Calculated properties

When a neutral P-on-Sb antisite defect in trigonal Al₆PAs₄Sb (space group P3m1) (48-atom supercell, referenced to the pure elements) is calculated with WC (remark: doubtful: it includes the strain energy of another functional's geometry), the energy of formation is -0.9 eV.
We ran GGA-PBEsol on the (010) surface of orthorhombic Ni₂SiGe (space group Pmc2₁) (5.7 Å thin film) and found that its electron work function is 4.4 eV.
We ran GGA-PBEsol on orthorhombic NbMoIr₂Si₂ (space group Pmc2₁) and found that its ρ_calc is 12.16 g/cm³, its mean nearest-neighbour (NN) spacing is 2.443 Å, its lattice constant a is 3.796 Å, its cell length b is 7.174 Å, its lattice constant c is 6.313 Å and its mean bond length at the Nb site for 15-fold coordination is 2.927 Å.
When tetragonal Co₂PdNi₂ (space group I4mm) is calculated with LDA, the near-Fermi-level density of states (DOS, window half-width ≈ 0.4 eV) is 1.197 states/eV per atom, the DOS spin polarization near EF is -62.38 % and the largest on-site spin moment is 1.716 μ_B.
When monoclinic HfZrSi₂O₈ (space group Pm) is calculated with GGA-PBE, the lattice constant a is 5.436 Å, the cell length b is 3.634 Å, the lattice constant c is 6.891 Å, the ρ_calc is 5.661 g/cm³, the mean nearest-neighbour (NN) spacing is 1.747 Å and the interaxial angle β in the conventional cell is 102.0 deg.
When a neutral O vacancy (4-fold site) in hexagonal CsW₃O₉ (space group P6/mmm) (cell size N_atoms = 26) is calculated with GGA-PBEsol, the near-Fermi-level density of states (DOS, window half-width ≈ 0.4 eV) is 0.174 states/eV per atom.
We ran HSE06@PBE on a (001) surface slab of MgS (≈10-Å-thick layer) and found that its calculated energy gap is 4.0 eV.
When the (11-20) surface of wurtzite CdS (space group P6₃mc) (6.2 Å thin film) is calculated with HSE06@PBE, the E_vac − E_VBM is 6.7 eV. When CdS (P63mc) is measured, the ionisation energy is 7.26 eV (photoemission).
When the (11-20) surface of trigonal GaAlAsSb (space group P3m1) (4.2 Å thin film) is calculated with LDA, the E_vac − E_VBM is 5.6 eV.
When a 2D form of rhombohedral CdCl₂ (space group R-3m) (number of layers: 3) is calculated with PBE+D3(BJ), the conduction band minimum below the vacuum level is 4.3 eV.
When a 2D form of CdI2-type HfSe₂ (number of layers: 3) is calculated with PBE+D3(BJ), the mean nearest-neighbour (NN) spacing is 2.672 Å, the height difference Δz between the highest and lowest atoms is 15.36 Å and the mean interlayer spacing ⟨d⟩ is 6.092 Å.
We ran GGA-PBE on the (001) surface of osbornite (TiN) (8.5 Å thin film) and found that its near-Fermi-level density of states (DOS, window half-width ≈ 0.2 eV) is 0.571 states/eV per atom.